Computed values

Formula	Symmetry	Case	Functional	Remark	Result	expt.
trigonal Mg2CdZnTe4	P3m1, No. 156	-	PW91	-	effective mass of electrons 0.12 mₑ	-
orthorhombic Na4Cr4PAs3	Pmm2, No. 25	+1.6% uniaxial strain along [001]	PBEsol	-	V/N 18.6 Å³/atom	-
monoclinic Nb2Se5	C2/m, No. 12	-	PBE+D2	-	V/N 33.5 Å³/atom	-
wurtzite HgTe	-	-	MACE-MPA-0 (machine-learned potential)	-	V/N 37.1 Å³/atom	HgTe (F-43m): volume 33.70 Å³/atom (diffraction)
cubic Mn6IrFeN2	Fm-3m, No. 225	-1.2% biaxial strain in the (001) plane	PBE	-	V/N 10.3 Å³/atom	-
orthorhombic TiSi	Cmmm, No. 65	-	PBEsol	-	V/N 14.2 Å³/atom	-
hexagonal-diamond Ge	-	+1.2% biaxial strain in the (10-10) plane	PBE	without LO-TO splitting	ω_max(Γ) 274 cm⁻¹	unstrained Ge (4-layer polytype, P63/mmc): highest zone-centre phonon 299 cm⁻¹ (powder, Raman)
rhombohedral SbFeO3	R3m, No. 160	-	PET-OMat-S (machine-learned potential)	-	compression modulus 75 GPa	-
cubic perovskite BaRuO3	Pm-3m, No. 221	+2% uniaxial strain along [111], other dimensions held	PBE	-	calculated energy band gap 0.00 eV	-
tetragonal BaMnPBi	I4/mmm, No. 139	-	revPBE	-	net magnetization 0.00 Bohr magnetons per atom	-
monoclinic HgMnS2	Cm, No. 8	on the lattice of CdMnS2	AM05	-	largest local magnetic moment (spin contribution) 4.165 Bohr magnetons	-
trigonal In3NPSb	P3m1, No. 156	-	PBEsol	-	D(E) averaged from about 0.2 eV below to about 0.2 eV above EF 0.195 states/eV per atom	-
MgCd2S3	Pmn21	-	LDA	-	calculated minimum direct band gap 1.623 eV	-
orthorhombic Gd2AuP2As	Pnma, No. 62	-	PBE+U	-	unit-cell parameter a 7.711 angstrom; b-axis length 4.126 angstrom; unit-cell parameter c 16.36 angstrom	-
Li4SrSe2Br2	P4/mmm	+1.5% uniaxial strain along [110]	PET-OMAD-S (machine-learned potential)	-	strain energy 0.633 meV per atom; uniaxial stress (tension positive) 0.538 GPa	-
orthorhombic Rh2CoPtAl4	Cmmm, No. 65	-	PBEsol	-	V/N 13.0 Å³/atom	-